Calculated properties

Calculations on A15 SnTa3 with r²SCAN yield a cell volume per atom of 18.6 Å3/atom. Measurements on it find a volume of 18.36 Å³/atom (diffraction).
Calculations on NbS2 in P-6m2 (at 3 GPa) with r2SCAN+D3(BJ) yield a N(E) within ~0.2 eV of EF of 0.843 states/eV per atom and a mean magnitude of the group velocity on the Fermi surface of 2.596 10⁵ m/s.
With PBEsol, we obtain for trigonal Cd3SnSTe3 in P3m1 ((11-20) plane strained biaxially by -0.8%) a cell volume per atom of 32.7 Å3/atom.
With B3PW91, we obtain for naphthalene (C10H8) (under 1 GPa) a calculated E_gap of 4.16 eV. In experiments on C10H8 (P21/c) at ambient pressure, the optical gap is 3.9 eV (lowest singlet exciton).
With r²SCAN, we obtain for tetragonal Co4FeMn5 in P4/mmm (remark: doubtful) a stiffness matrix element C13 of 120.8 GPa, a stiffness matrix element C33 of 261.4 GPa, a stiffness matrix element C44 of 133.1 GPa, a largest local magnetic moment (spin contribution) of 3.245 μ_B, a Voigt-Reuss-Hill Poisson ratio ν_VRH of 0.243 and a vL (polycrystal) of 6.196 km/s.
Calculations on hexagonal Co3Nb3GeSi2 in P-6 with PBEsol yield a formation energy from the elements of -0.63 eV/atom.
Calculations on ScHfNi4Al2 in P-6m2 with PBEsol (remark: without LO-TO splitting) yield a top zone-centre optical mode of 360 cm^-1.
Calculations on monoclinic ordered KIn0.5Ga0.5Sb in Cm with HSE06 yield a cell volume per atom of 34.7 Å3/atom.